First-principles data

Calculations on Ge5C3 (P-43m) with PW91 yield a formation energy from the elements of 0.65 eV/atom.

Calculations on zincblende ZnSe (#216) with GW (G₀W₀@PBE) yield a computed E_gap of 2.38 eV. When it is measured, the band gap is 2.58 eV (298 K).

Calculations on HgCd3S4 (P3m1) with PBE+D3(BJ) yield a direction-averaged hole mass mh (harmonic mean) of 0.230 m_e.

Calculations on Ca₃Cd₈ (#229) with PBEsol yield a formation energy from the elements of -0.25 eV/atom.

Calculations on NiCuAl (P3m1) (+2.4% biaxial strain in the (10-10) plane) with PBEsol yield a lattice parameter c of 6.103 angstrom, a D_calc of 6.682 g/cc, a mean nearest-neighbour (NN) spacing of 2.484 angstrom, a min. Cu–1NN distance of 2.542 angstrom, a longest Cu bond length in the first coordination shell of 2.711 angstrom and an out-of-plane strain normal to (101̄0) of -2.254 %.

Calculations on FePtNi6 (P4/mmm) with PBEsol yield a D_calc of 11.24 g/cc, a mean nearest-neighbour (NN) spacing of 2.467 angstrom, a length of lattice vector a of 3.549 angstrom, a lattice parameter c of 7.076 angstrom and a mean Fe-site bond distance (CN = 12) of 2.472 angstrom.

Calculations on BaPbTi₂O₆ (#123) with PBEsol yield a computed E_gap of 1.89 eV.

Calculations on RhCu (#221) (at p = 12 GPa) with r²SCAN yield a DOS near EF (about ±0.2 eV) of 1.864 states/eV per atom, an average Fermi velocity of 2.869 10⁵ m/s and a H − H(Cmmm) of -4.300 meV per atom.

With PET-OMat-S (machine-learned potential), we obtain for WMoO₆ (#85) a V/N of 14.1 Å³ per atom.

With MACE-MPA-0 (machine-learned potential), we obtain for CdZn₅S₃Se₃ (#156) a shear modulus (VRH average) of 25.58 GPa, a Hill-averaged Young's modulus of 66.94 GPa, a C11 of 98.59 GPa, a C12 of 39.70 GPa, a C13 of 33.92 GPa and a C33 of 112.0 GPa.

Calculations on cubic perovskite BaNbO3 (Pm-3m) (-2% biaxial strain in the (001) plane) with AM05 yield a DOS near EF (about ±0.2 eV) of 0.233 states/eV per atom.

With PET-OMAD-S (machine-learned potential), we obtain for Cs₂AgInCl₆ (#225) (lattice fixed to that of Cs₂AgInBr₆) a wavenumber of the lowest-lying optical phonon at the Brillouin zone centre (negative if imaginary) of 26.29 1/cm.

Calculations on InLi₇O₄ (#47) with MACE-MPA-0 (machine-learned potential) (remark: without LO-TO splitting) yield an ω_max(Γ) of 865 1/cm.

Calculations on V₄Si₃Ge (#47) with PBE yield a computed E_gap of 0.00 eV.

Calculations on V₃CrO₈ (#65) ((001)-plane biaxial strain: +1.5%) with optB86b-vdW (remark: doubtful: it includes the strain energy of another functional's geometry) yield a strain-induced change in total energy of 1.919 meV per atom.

With PET-OMAD-S (machine-learned potential), we obtain for Zn₂STe (#156) (+1.12% [11̄00]/[112̄0] shear strain) a strain-induced change in total energy of 0.241 meV per atom and a shearing stress (τ) of 0.298 GPa.

With optB88-vdW, we obtain for Hf₃ZrO₈ (#65) (at p = 5 GPa) (remark: doubtful) a direction-averaged hole mass mh (harmonic mean) of 0.732 m_e.

Calculations on Mg₂SmCo₉ (#194) with PBE yield a length of lattice vector a of 4.914 angstrom and a lattice parameter c of 15.67 angstrom.

With vdW-DF-cx, we obtain for spinel CdCr₂S₄ (#227) (spin-restricted) a ΔE vs. ferromagnetic start of 1218 meV per Cr atom.

With PBE, we obtain for HoSmCr8Si2 (P6/mmm) a V/N of 15.0 Å³ per atom.

Calculations on MoOF₂ (#123) (at p = 3 GPa) with rSCAN yield a computed E_gap of 0.00 eV.

Calculations on TiTaWMo (#35) with LDA yield a longest Ta bond length in the first coordination shell of 2.759 angstrom.

Calculations on Ta₂O₅ (#65) (uniaxial [010] strain of -1%) with PET-OMAD-S (machine-learned potential) yield a V/N of 13.7 Å³ per atom. In the lab, unstrained Ta2O5 (Pmmm) shows a volume of 12.73 Å³/atom (diffraction).

Calculations on GaBP₂ (#187) with LDA yield a shear modulus (VRH average) of 28.81 GPa, a Hill-averaged Young's modulus of 73.87 GPa, a C11 of 267.0 GPa, a C12 of 132.5 GPa, a C13 of 3.57 GPa and a C33 of 21.60 GPa.